Simulation summary

When tetragonal chromium tin oxide CrSn2O6 (P42/mnm) is calculated with PET-OMat-S (machine-learned potential), the lowest zone-center optical phonon frequency (negative if imaginary) is 83.05 1/cm. When Ge3Se (Cmcm) is calculated with GGA-PBEsol, the bulk elastic modulus is 62 GPa. We ran GGA-PBEsol on monoclinic Ta-Al compound TaAl6 (C2/m) (remark: without LO-TO splitting) and found that its highest optical phonon frequency at Γ is 332 1/cm. When hexagonal Ir-Pb-Ga compound Ir2PbGa2 (P63/mmc) is calculated with r²SCAN, the single-crystal elastic constant C33 is 204.4 GPa, the single-crystal elastic constant C44 is 64.61 GPa, the Poisson's ratio (Hill) is 0.370, the vL (polycrystal) is 3.729 km s⁻¹, the S-wave velocity of the polycrystalline material is 1.696 km s⁻¹ and the θD from elastic constants is 214.7 K. When orthorhombic lanthanum platinum phosphide La2Pt8P (Amm2) (uniaxially strained by +2.4% along [100]) is calculated with PET-OMAD-S (machine-learned potential), the strain energy per atom is 5.526 meV per atom and the longitudinal stress in uniaxial tension (+) or compression (−) is 4.056 GPa. We ran r²SCAN on CsCl-type RuHf and found that its bulk elastic modulus is 212 GPa. We ran PBEsol+SOC on tetragonal Ti-Co-Al compound Ti5Co4Al (P4/mmm) (-2% (110) biaxial strain) (remark: doubtful) and found that its average DOS within approximately ±0.2 eV of the Fermi level is 1.057 states/eV per atom. When trigonal AlIn5As4Sb2 (P3m1) is calculated with LDA, the cell volume per atom is 29 Å3/atom. We ran r²SCAN on CrSi2-type Al2W (under 2 GPa) and found that its calculated band gap is 0.0 eV. When orthorhombic Au3PSe4 (Pmn21) is calculated with GGA-PBEsol, the cell volume per atom is 23 Å3/atom. We ran GGA-PBEsol on SnMg2F6 (P-62m) (-1% uniaxial strain along [0001]) and found that its strain energy per atom is 0.515 meV per atom and its longitudinal stress in uniaxial tension (+) or compression (−) is -0.831 GPa. When orthorhombic Mo-Pt compound MoPt2 (Immm) (under 4 GPa) is calculated with r²SCAN, the lattice constant a is 2.744 Å, the cell parameter along the b axis is 3.941 Å, the unit cell dimension c is 8.269 Å, the ρ is 18.05 g/cc, the average nearest-neighbour interatomic distance is 2.717 Å and the shortest Mo nearest-neighbour distance is 2.744 Å. Experimentally, MoPt2 (Immm) has a = 2.748, b = 3.915, c = 8.238 Å (diffraction, on the paper's own axes).